Computed values

## Al2S2Se (I4_1md), neutral S on the Se site, 40-atom cell
LDA results
calculated max. energy gap near EF: 2.750 eV
calculated E_gap (HOMO-LUMO): 2.750 eV

## MgCd2HgSe4 (Pmm2), substitutional Br on the Se site (next to 2 Cd and 2 Hg), 1 in 16
PBEsol results
calculated max. energy gap near EF: 0.549 eV
calculated E_gap (HOMO-LUMO): 0.000 eV

## clinoenstatite-type MgGeO3
LDA results
calculated max. energy gap near EF: 2.677 eV
calculated E_gap (HOMO-LUMO): 2.677 eV
lab value: MgGeO3 (Pbca): optical gap 5.68 eV (polycrystal, 295 K, diffuse reflectance)

## Mg3N2 (P6_3/mmc), substitutional S on the N site (5-fold site), 1 in 28
HSE06 results
calculated max. energy gap near EF: 2.226 eV
calculated E_gap (HOMO-LUMO): 0.000 eV
lab value: undoped Mg3N2 (anti-bixbyite, Ia-3): band gap 2.8 eV

## Mg4SnSiO8 (C2/m), neutral O interstitial, 28-atom cell
HLE17 results
calculated max. energy gap near EF: 3.212 eV
calculated E_gap (HOMO-LUMO): 3.212 eV

## beta-Ba2TiO4, substitutional Bi on the Ba site (8-fold site), 1 in 8
DD-r2SCANH results
remark: doubtful: the result may have an error that comes from the set-up or the analysis
calculated max. energy gap near EF: 3.067 eV

## Sc2MnS4 (C2/m), Fe substituting for Mn, 1 in 4
HSE06 results
calculated max. energy gap near EF: 2.100 eV
calculated E_gap (HOMO-LUMO): 2.100 eV
total magnetic moment per cell: 1 Bohr magnetons
maximum atom-resolved spin moment: 4.538 Bohr magnetons

## Cd4SeTe3 (Pc), neutral Te vacancy (site 2 of 3), 32-atom cell
DD-r2SCANH results
remark: doubtful: the step to a band edge, which was taken from another method's bands, may not hold here
calculated max. energy gap near EF: 2.031 eV
calculated E_gap (HOMO-LUMO): 2.031 eV